DFT results

crystal  space group  case  method  remark  result  measured
wurtzite ZnTe  P63mc  +3% biaxial strain in the (11-20) plane, other dimensions held  PBEsol+D3(BJ)  without LO-TO splitting  highest phonon wavenumber at q = 0 (without LO–TO splitting) 184 1/cm  unstrained ZnTe (zinc blende, F-43m): highest zone-centre phonon = 177 cm⁻¹ (single crystal, 300 K, off-resonance Raman)
orthorhombic BaPb$_{2}$O$_{3}$  Imma  -  LAK  -  computed bandgap 1.75 eV  -
Fe2Rh4SnPb  Cmmm  -  PBEsol  -  ΔH$_{f}$ -0.11 eV per atom  -
CsSnF2Br  Cm  +1.5% uniaxial strain along [010]  PBEsol  -  strain energy E$_{s}$ 0.392 meV atom⁻¹; stress along the uniaxial loading direction (positive for tension) 0.276 GPa  -
monoclinic ordered AuAlSe$_{1.5}$Te$_{0.5}$  C2  -  r²SCAN  -  min. Se–1NN distance 2.392 Å; largest Se–ligand distance in the first coordination shell 2.574 Å  -
monoclinic CaGeP$_{2}$O$_{8}$  C2/m  -  PBEsol  -  computed bandgap 4.13 eV  -
theta-Al2O3  C2/m  +0.8% uniaxial strain along [100]  r²SCAN  -  lattice parameter a 11.89 Å; b-axis length 2.903 Å; c 5.605 Å; ρ 3.608 g/cc; nearest-neighbor distance averaged over all atoms 1.786 Å; min. Al–1NN distance 1.754 Å  Al2O3 (C2/m): a = 11.795, b = 2.91, c = 5.621 Å (powder, diffraction structure refinement, on the paper's own axes); unstrained Al2O3 (θ, C2/m): density = 3600 kg/m³ (approximate value)
tetragonal CaPdRuGe$_{2}$  I-4m2  -  PET-OMat-S (machine-learned potential)  -  average volume per atom 18.6 Å3/atom  -